Computed values

## orthorhombic InBi (No. 62)
r²SCAN+rVV10 results
magnetic moment: 0.00 μB/atom

## orthorhombic Sr2Bi2O7 (No. 74)
HSE06 results
computed least direct gap: 1.86 eV

## rhombohedral Pd3Se2 (No. 155)
PBEsol+DMFT at 600 K with a fixed double counting, paramagnetic results
paramagnet's gap by DMFT: 0.0 eV
mass enhancement by DMFT: 1.08
electronic heat capacity coefficient γ by DMFT, per formula unit: 5.1 mJ/(mol K²)
largest instantaneous local moment along one axis by DMFT: 0.83 μB
paramagnet's largest lasting local moment along one axis by DMFT: 0.04 μB

## orthorhombic Bi2IrO5 (No. 55)
r²SCAN+rVV10 results
formation energy: -1.15 eV/atom

## rhombohedral Cu7MgRh6O14 (No. 148)
r²SCAN results
formation energy: -0.96 eV/atom

## triclinic BaGa2MoS6 (No. 2)
r²SCAN results
computed band gap: 0.44 eV

## triclinic ordered Hg0.5Zn0.5As2 (No. 1)
r²SCAN+rVV10 results
bulk modulus: 56 GPa

## monoclinic Al3NbO6 (No. 11)
r²SCAN results
formation energy: -3.07 eV/atom

## monoclinic Cu7PdO6 (No. 12)
r²SCAN+U results
magnetic moment: 0.00 μB/atom

## monoclinic ordered In0.5GaAl0.5O3 (No. 11)
r²SCAN results
volume: 11.1 Å³/atom

## CaBi2O6 (P-31m), (2-1-12) surface
r²SCAN results
surface energy: 0.91 J/m2

## tetragonal ZrAsF (No. 129)
r²SCAN+rVV10 results
formation energy: -2.12 eV/atom

## orthorhombic Ca2Mn2P3H (No. 63)
r²SCAN results
magnetic moment: 0.00 μB/atom

## tetragonal CdTe (No. 136)
r²SCAN+rVV10 results
volume: 36.5 Å³/atom
experiment: CdTe (F-43m): volume = 34.01 Å³/atom (diffraction)

## InMoO3 (R-3)
r²SCAN+U results
largest atomic moment: 1.78 μB
magnetisation: 0.00 T
lead of parallel spins over the best other order: -99 meV per magnetic atom

## orthorhombic NdRu2O5 (No. 55)
r²SCAN results
density: 7.30 g/cm³
energy above competing phases: 96 meV/atom
states at Fermi level: 0.30 per eV per atom

## Cr2SnSe5 (C2/m)
r²SCAN+rVV10 results
volume: 22.7 Å³/atom

## cubic CoN2 (No. 205)
r²SCAN results
formation energy: 0.22 eV/atom

## hexagonal Nb4P3N (No. 187)
r²SCAN+rVV10 results
energy above competing phases: 92 meV/atom
cohesive energy: 6.42 eV/atom
states at Fermi level: 0.30 per eV per atom

## monoclinic BeGaSiP3 (No. 5)
r²SCAN+rVV10 results
magnetic moment: 0.00 μB/atom

## orthorhombic Sc2Zr2O7 (No. 38)
r²SCAN results
shear modulus: 82 GPa
Young's modulus: 217 GPa

## ST12 Ge
HSE06 results
magnetic moment: 0.00 μB/atom

## tetragonal Ca6AuO8 (No. 139)
HSE06 results
computed band gap: 1.88 eV

## trigonal FeV(BO3)2 (No. 149)
G₀W₀@HSE06 results
least direct gap within one spin by G0W0 from HSE06: 3.38 eV
splitting of the conduction edge between the spins by G0W0 from HSE06: 1.66 eV
band gap by G0W0 from HSE06: 3.31 eV
splitting of the valence edge between the spins by G0W0 from HSE06: 1.44 eV

## triclinic Mn2IrAl (No. 1)
r²SCAN results
formation energy: -0.52 eV/atom

## quasi-skutterudite Ca3Rh4Sn13, (210)-oriented surface
r²SCAN results
surface energy: 0.81 J/m2

## monoclinic CuGeO3 (No. 9)
r²SCAN+U results
remark: the magnetic order is undecided
largest atomic moment: 0.72 μB
magnetisation: 0.25 T
lead of parallel spins over the best other order: 0.0 meV per magnetic atom

## orthorhombic LaCoO3 (No. 62)
r²SCAN+U results
largest altermagnetic splitting: 0.21 eV
mean altermagnetic splitting: 0.022 eV

## monoclinic Cd3In4Se9 (No. 5)
r²SCAN+rVV10 results
formation energy: -0.71 eV/atom

## Zn2InAsN4 (Pmn21)
r²SCAN results
formation energy: -0.12 eV/atom

## tetragonal NbPt3Si (No. 129)
r²SCAN results
volume: 15.7 Å³/atom

## monoclinic Al(NO3)2F (No. 15)
r²SCAN+rVV10 results
magnetic moment: 0.00 μB/atom